Crystal	Space group	Theory	Result	expt.
tetragonal AgCu2TaSe4	P-42m	r²SCAN+rVV10	average partial charge on silver by Bader partitioning 0.25 e; average partial charge on copper by Bader partitioning 0.34 e; average partial charge on tantalum by Bader partitioning 1.69 e; average partial charge on selenium by Bader partitioning -0.66 e	-
tetragonal iron(III) niobate	I-4m2	HSE06 hybrid DFT	calculated bandgap 2.83 eV	FeNbO4 (alloy, Pbcn): band gap = 2.08 eV (photoelectrochemical spectral response)
delta-AuSn	P63/mmc	r2SCAN meta-GGA	V_zz(Sn) 0.65 ×10²¹ V/m²; η of the EFG at Sn 0.00	-
LiEuIrH6	F-43m	r2SCAN meta-GGA	elastic constant C11 78.2 GPa; elastic constant C12 25.1 GPa; elastic constant C44 4.4 GPa	-
YSb3O9	P21/m	r2SCAN meta-GGA	m*_h,b 5.0 mₑ	-
Sc6GeSb2Te3	C2/m	r2SCAN meta-GGA	mean Bader atomic volume of scandium 12.3 Å^3; mean Bader atomic volume of germanium 33.3 Å^3; mean Bader atomic volume of antimony 37.8 Å^3; mean Bader atomic volume of tellurium 38.5 Å^3	-
cubic NbCoRhCu	F-43m	r2SCAN meta-GGA	bare Drude plasma energy 3.92 eV; energy of the lowest-lying plasmon 14.80 eV; solar energy absorption of an opaque layer 41 %; fraction of daylight transmitted by a 10-nm-thick film 16 %; interband ε_2 averaged over 800–2500 nm 36	-
rhombohedral Pd4Al3Si	R3	r2SCAN meta-GGA	Re(ε) at 633 nm 7.4; imaginary part of the dielectric function at 633 nm 20	-